DFT results

compound, space group, case, experimental value, method, remark, result
U3MoSb5, P6_3/mcm, -, -, r2SCAN+rVV10, -, net spin moment 0.5 μB/atom
LiBa2AuBi2, P-6m2, -, -, HSE06, -, formation energy from the elements -0.9 eV/atom
Cr2SbO6, P42/mnm, -, -, r2SCAN+U, -, theoretical energy gap 0.0 eV
Cu3CdMn4O12, Im-3, -, -, r2SCAN, -, theoretical energy gap 0.3 eV
PdBr2, R-3m, -, PdBr2 (C2/c): volume 27.39 Å³/atom (diffraction), r2SCAN, -, average volume per atom 27 Å^3/atom
LaRh2P2, P4/nmm, -, -, r2SCAN, -, density ρ 7.96 g/cm³; formation energy with respect to competing phases 2 meV/atom; cohesive energy Ec 5.55 eV/atom; DOS at EF 0.51 per eV per atom
MgIn2SiP4, Pmn2_1, "gap: HSE06, wavelength: 589, thickness: 500", -, "r2SCAN with independent particles and HSE06's gap, at 589 nm", -, index of refraction at λ = 589 nm (if hν is below the direct bandgap) 3.18; birefringence at 589 nm (if below the direct band gap) 0.077
MgNiTc2O6, R3, -, -, r2SCAN+U, -, formation energy from the elements -1.9 eV/atom
Co21Os2B6, Fm-3m, -, -, r2SCAN, -, density ρ 9.95 g/cm³; formation energy with respect to competing phases 58 meV/atom; cohesive energy Ec 5.32 eV/atom; DOS at EF 0.89 per eV per atom
(SBrF2)(BF4), P-1, -, -, r2SCAN+D4, -, density ρ 2.66 g/cm³; formation energy with respect to competing phases 31 meV/atom
L21 TmPd2Sn, -, -, -, PBE, -, B0 113 GPa
La2CuRhO6, R-3, -, -, r2SCAN+rVV10, -, theoretical energy gap 0.2 eV
Ba2CeO4, P21/c, -, -, r2SCAN, -, density ρ 5.98 g/cm³; formation energy with respect to competing phases 6 meV/atom; cohesive energy Ec 6.02 eV/atom
KNaTe, Pnma, -, volume 33.78 Å³/atom (diffraction), PBE, -, average volume per atom 35 Å^3/atom
Na3Ru4O12, R-3m, -, -, r2SCAN, -, formation energy from the elements -1.2 eV/atom
WO3, P21/m, -, "WO3 (monoclinic, P21/c): formation enthalpy -842.7 kJ/mol (298 K)", r2SCAN+D4, -, formation energy from the elements -2.3 eV/atom
V2O2F, C2/m, -, -, r2SCAN+rVV10, -, formation energy from the elements -2.7 eV/atom
EuZn2Al2, I4/mmm, -, -, r2SCAN, -, formation energy from the elements -0.4 eV/atom
Y2Ti2O5S2, I4/mmm, -, -, PBE, -, G-modulus 61.3 GPa; Young modulus 159 GPa
Fe2NiRh4Sn, I4/mmm, -, -, r2SCAN, -, average volume per atom 14 Å^3/atom
K3Hg2Sc3O8, P-1, -, -, r2SCAN, -, G-modulus 29 GPa; Young modulus 75 GPa
Zr5Si3, I4/mcm, -, "Zr5Si3 (P63/mcm): band gap 0 eV (a metal, no gap)", r2SCAN, -, theoretical energy gap 0.0 eV
LiPb2O2Cl, Cm, -, -, LDA, -, theoretical energy gap 2.0 eV
U3Sb4, I-43d, -, "formation enthalpy -450 kJ/mol (298.15 K, direct reaction calorimetry)", r2SCAN, -, formation energy from the elements -0.6 eV/atom
KNaO, P-1, -, -, r2SCAN, -, density ρ 2.36 g/cm³; cohesive energy Ec 2.81 eV/atom
RhO(OH), Pca2_1, -, -, r2SCAN+D4, -, density ρ 6.87 g/cm³; formation energy with respect to competing phases 13 meV/atom
NaCaYF6, P3, -, -, HSE06, -, HSE06 bulk modulus 83 GPa; modulus of rigidity from HSE06 45 GPa; HSE06 Young's modulus 115 GPa
Mn4FeIr, P4/mmm, -, -, r2SCAN, -, average volume per atom 14 Å^3/atom
Ca5Sn3, I4/mcm, -, -, PBE, -, formation energy from the elements -0.7 eV/atom
Cr4B6O15, P21, -, -, r2SCAN+U, the magnetic order is undecided, net spin moment 0.0 μB/atom
CsZn4P3, P4/mmm, "gap: HSE06, wavelength: 589, thickness: 500", -, "an independent-particle absorption spectrum (r2SCAN, shifted to HSE06's gap)", -, theoretical absorption onset offset E_onset − Eg 1.36 eV; spread of the absorption onset energy E_onset between polarisations 0.16 eV; abs. coeff. (589 nm) 0.58 per μm; photovoltaic efficiency limit for an absorber thickness of 500 nm 11.3 %; optical constant n at 589 nm 3.27; Δn at 589 nm 0.139
EuIrGaSn, C2/m, -, -, LDA, -, density ρ 10.96 g/cm³; DOS at EF 1.02 per eV per atom